Calculated properties

Ir2Pd (I4/mmm), -3% uniaxial strain along [001], other dimensions held by GGA-PBE -> density of states within about 0.2 eV of the Fermi level 1.242 states/eV per atom, energy relative to the unstrained cell 16.38 meV/atom, uniaxial stress, positive in tension -12.57 GPa
B27-titanium monoboride, (001) plane strained biaxially by -1% by GGA-PBEsol -> density of states within about 0.2 eV of the Fermi level 0.494 states/eV per atom, energy relative to the unstrained cell 4.408 meV/atom, mean in-plane stress, positive in tension -5.748 GPa
diruthenium phosphide (P-62m) by GGA-PBEsol -> density of states within about 0.2 eV of the Fermi level 0.925 states/eV per atom
1T-titanium(IV) telluride (P-3m1) by PBE+D3(BJ) -> density of states within about 0.2 eV of the Fermi level 0.474 states/eV per atom, mean Fermi velocity 4.580 10⁵ m/s
Ta3Nb2C5 (C2/m), -1.2% biaxial strain in the (001) plane by GGA-PBE -> density of states within about 0.2 eV of the Fermi level 0.330 states/eV per atom, energy relative to the unstrained cell 7.213 meV/atom, mean in-plane stress, positive in tension -8.627 GPa
bcc Fe (Im-3m), -3.6% uniaxial strain along [001] by r²SCAN -> density of states within about 0.2 eV of the Fermi level 0.728 states/eV per atom, mean Fermi velocity 4.462 10⁵ m/s, spin polarisation near the Fermi level -64.67 %, largest spin moment on one atom 2.779 μB, energy relative to the unstrained cell 3.636 meV/atom, uniaxial stress, positive in tension -3.080 GPa; vs measured: unstrained Fe (Im-3m): ordered moment = 2.18 μB (for Fe, net of 3d and 4s parts, neutron diffraction)
PdPb<sub>2</sub> (I4/mcm), pressurized to 1 GPa by GGA-PBEsol -> density of states within about 0.2 eV of the Fermi level 0.484 states/eV per atom, melting point 759.9 K; vs measured: PdPb2 (I4/mcm) at ambient pressure: melting point = 735 K
Mn2Co3Ni3 (Pmm2), +6.75% shear strain between [100] and [001] by GGA-PBEsol -> density of states within about 0.2 eV of the Fermi level 1.439 states/eV per atom, spin polarisation near the Fermi level 44.73 %, largest spin moment on one atom 2.439 μB, energy relative to the unstrained cell 26.18 meV/atom, shear stress 11.90 GPa
Ru<sub>2</sub>Rh (Cmcm), -3% (100) biaxial strain, out-of-plane dimension fixed by GGA-PBE -> density of states within about 0.2 eV of the Fermi level 0.755 states/eV per atom
Cu3Mg2CdAs4 (P-42m), on the lattice of Cu3Mg2CdP4 by RPBE -> density of states within about 0.2 eV of the Fermi level 0.456 states/eV per atom
PtMoSe<sub>3</sub>Te (P3m1) by DFT-LDA -> density of states within about 0.2 eV of the Fermi level 0.581 states/eV per atom
MnP-type nickel monosilicide, (100) plane strained biaxially by -1.5% by DFT-LDA -> density of states within about 0.2 eV of the Fermi level 0.253 states/eV per atom, energy relative to the unstrained cell 5.576 meV/atom, mean in-plane stress, positive in tension -5.187 GPa
TiVGe2Si2 (C2) by GGA-PBEsol -> density of states within about 0.2 eV of the Fermi level 0.353 states/eV per atom
ordered CdSe<sub>0.5</sub>Te<sub>0.5</sub> (P-6m2), pressurized to 1.5 GPa by GGA-PBE -> density of states within about 0.2 eV of the Fermi level 0.149 states/eV per atom, mean Fermi velocity 3.843 10⁵ m/s
NbRuNiSi<sub>2</sub> (I-4m2) by GGA-PBEsol -> density of states within about 0.2 eV of the Fermi level 0.567 states/eV per atom
1T-titanium(IV) selenide, pressurized to 2 GPa by PBE+D3(BJ) -> density of states within about 0.2 eV of the Fermi level 0.316 states/eV per atom, mean Fermi velocity 4.462 10⁵ m/s
ordered GeSTe<sub>0.5</sub>Se<sub>0.5</sub>, free-standing 2D crystal, under an in-plane biaxial strain of -1.6% by GGA-PBE -> density of states within about 0.2 eV of the Fermi level 0.333 states/eV per atom, energy relative to the unstrained cell 5.861 meV/atom, mean in-plane stress, positive in tension -1.607 N/m
CoNiSi<sub>2</sub> (Pmn2<sub>1</sub>), (100) plane strained biaxially by -0.5% by GGA-PBEsol -> density of states within about 0.2 eV of the Fermi level 0.354 states/eV per atom
Fe<sub>2</sub>Co<sub>5</sub>Ni (P4/mmm), uniaxial [001] strain of +2% by PW91 -> density of states within about 0.2 eV of the Fermi level 1.114 states/eV per atom, spin polarisation near the Fermi level -64.12 %, largest spin moment on one atom 2.413 μB
eta-AuSn4 (Ccce), -0.75% biaxial strain in the (010) plane by GGA-PBEsol -> density of states within about 0.2 eV of the Fermi level 0.432 states/eV per atom, energy relative to the unstrained cell 0.566 meV/atom, mean in-plane stress, positive in tension -0.539 GPa
MnVSb<sub>2</sub>Br<sub>2</sub> (Pm), same cell size and shape as MnVAs<sub>2</sub>Br<sub>2</sub> by DFT-LDA -> density of states within about 0.2 eV of the Fermi level 0.665 states/eV per atom, spin polarisation near the Fermi level -9.34 %, largest spin moment on one atom 1.070 μB
LaErPAs (R3m), uniaxial [0001] strain of +0.5% by GGA-PBE (remark: doubtful) -> density of states within about 0.2 eV of the Fermi level 0.882 states/eV per atom, spin polarisation near the Fermi level -66.19 %
ordered AlTe<sub>0.5</sub>Se<sub>0.5</sub> (P4/mmm), same cell size and shape as In<sub>2</sub>TeSe by TPSS (remark: doubtful) -> density of states within about 0.2 eV of the Fermi level 0.534 states/eV per atom, mean Fermi velocity 6.655 10⁵ m/s
TiNiGe2Si2 (C2) by DFT-LDA -> density of states within about 0.2 eV of the Fermi level 0.528 states/eV per atom